According to WC, AuCuBr2 in #156 has an average volume per atom of 25.1 Å³/atom. According to PBEsol, cubic lanthanum aluminate in #221 has an average volume per atom of 10.7 Å³/atom. When it is measured, the volume is 11.11 Å³/atom (diffraction). According to PET-OMat-S (machine-learned potential), GeSi4C5 in #160 has an average volume per atom of 10.8 Å³/atom. At the PBEsol level, MgCo6Ge6 in P6/mmm (+1% biaxial strain in the (10-10) plane) shows an average volume per atom of 12.8 Å³/atom. When unstrained MgCo6Ge6 (P6/mmm) is measured, the volume is 13.27 Å³/atom (diffraction). According to SevenNet-0 (machine-learned potential), Ru2CoIrSi8 in #166 has an average volume per atom of 14.5 Å³/atom. According to CHGNet 0.3.0 (machine-learned potential), YScGa2O6 in #164 (-1.5% biaxial strain in the (10-10) plane) has an average volume per atom of 11.9 Å³/atom. At the PET-OMat-S (machine-learned potential) level, Zr6CN5 in #10 (+2.4% uniaxial strain along [100]) shows an average volume per atom of 12.4 Å³/atom. According to r2SCAN, In4Al2P3Sb3 in #8 has an average volume per atom of 28.1 Å³/atom. According to rev-vdW-DF2, PbSi3C3Sn in #156 has an average volume per atom of 15.3 Å³/atom. At the PET-MAD-S 1.6 (machine-learned potential) level, Al4As3PO16 in I-4 (+3% uniaxial strain along [001]) shows an average volume per atom of 16.2 Å³/atom. According to r2SCAN+rVV10, alpha-GeTe in R3m has an average volume per atom of 27.2 Å³/atom. Experiment gives GeTe (Fm-3m) a volume of 27.16 Å³/atom (diffraction). According to MACE-MPA-0 (machine-learned potential), MnPtNi6 in #123 (at 20 GPa) has an average volume per atom of 10.9 Å³/atom.